When Zr₂Fe₂AsI [R3m, #160] is calculated with PBE, the unit-cell parameter a is 4.221 Å, the lattice constant c is 20.85 Å, the theoretical density is 7.680 g/cc, the average nearest-neighbor distance is 2.530 Å, the minimum first-shell distance around As is 2.577 Å and the longest As bond length in the first coordination shell is 2.914 Å.
When Ba₂ZrTiO₆ [P4/mmm, #123] is calculated with PBE, the unit-cell parameter a is 5.823 Å, the lattice constant c is 4.154 Å, the theoretical density is 6.009 g/cc, the average nearest-neighbor distance is 2.203 Å, the minimum first-shell distance around Ba is 2.911 Å and the longest Ba bond length in the first coordination shell is 2.925 Å.
When Si₂GeO₆ [C2, #5] (uniaxial strain ε = -0.5% along [010]) is calculated with PBE, the unit-cell parameter a is 8.787 Å, the b lattice parameter is 4.969 Å, the lattice constant c is 5.564 Å, the theoretical density is 3.073 g/cc, the average nearest-neighbor distance is 1.642 Å and the minimum first-shell distance around Ge is 1.745 Å.
When W₃Mo₂Si₁₀ [C2/m, #12] (uniaxial strain ε = +1% along [001]) is calculated with PBEsol, the unit-cell parameter a is 8.439 Å, the b lattice parameter is 3.191 Å, the lattice constant c is 15.15 Å, the theoretical density is 8.444 g/cc, the average nearest-neighbor distance is 2.591 Å and the minimum first-shell distance around Si is 2.580 Å.
When FeCoNi₂B₄ [Pm, #6] is calculated with PBE, the unit-cell parameter a is 3.926 Å, the b lattice parameter is 2.999 Å, the lattice constant c is 5.385 Å, the theoretical density is 7.215 g/cc, the average nearest-neighbor distance is 1.953 Å and the conventional unit-cell parameter β is 91.07 deg.
We ran PBE+D3(BJ) on GeSn2Mg3O6 [Pmm2] (at 6 GPa) and found that its unit-cell parameter a is 3.213 Å, its b lattice parameter is 11.04 Å, its lattice constant c is 4.426 Å, its theoretical density is 5.065 g/cc, its average nearest-neighbor distance is 1.985 Å and its mean distance d_avg of the 4 nearest atoms from the Mg site is 1.949 Å.
When Bi2Te3-type diindium tritelluride is calculated with PBE+D3(BJ), the unit-cell parameter a is 4.286 Å, the lattice constant c is 28.27 Å, the theoretical density is 6.785 g/cc, the average nearest-neighbor distance is 2.951 Å, the minimum first-shell distance around Te is 2.907 Å and the longest Te bond length in the first coordination shell is 3.130 Å. Measurements on it find a = 4.27, c = 29.65 Å (tetradymite type, high-pressure phase). Measurements on In2Te3 (F-43m) find a density of 5.798 g/cm³ (X-ray).
We ran r2SCAN on Cu₄In₃AlO₈ [P2/m, #10] (uniaxial strain ε = +0.5% along [001]) and found that its unit-cell parameter a is 5.553 Å, its b lattice parameter is 3.178 Å, its lattice constant c is 11.73 Å, its theoretical density is 6.122 g/cc, its average nearest-neighbor distance is 1.910 Å and its minimum first-shell distance around Cu is 1.842 Å.
When HoFe₂Ni₄Al₆ [Immm, #71] is calculated with PBE, the unit-cell parameter a is 4.959 Å, the b lattice parameter is 8.369 Å and the lattice constant c is 8.646 Å.
When CaCl2-type calcium dibromide is calculated with PBEsol, the unit-cell parameter a is 6.503 Å, the b lattice parameter is 6.844 Å, the lattice constant c is 4.297 Å, the theoretical density is 3.471 g/cc and the average nearest-neighbor distance is 2.867 Å. Measurements on it find a = 6.584, b = 6.871, c = 4.342 Å (diffraction, on the paper's own axes) and a density of 3.353 g/cm³ (given as specific gravity).
We ran PBE on RhCu2Al6 [C2/m] (-1% uniaxial strain along [100]) and found that its unit-cell parameter a is 8.097 Å, its b lattice parameter is 5.975 Å, its lattice constant c is 6.597 Å, its theoretical density is 4.369 g/cc, its average nearest-neighbor distance is 2.509 Å and its minimum first-shell distance around Al is 2.505 Å.
When La11Co4Tl4In5 [Cmmm] is calculated with PBE, the unit-cell parameter a is 15.22 Å, the b lattice parameter is 22.71 Å and the lattice constant c is 3.822 Å.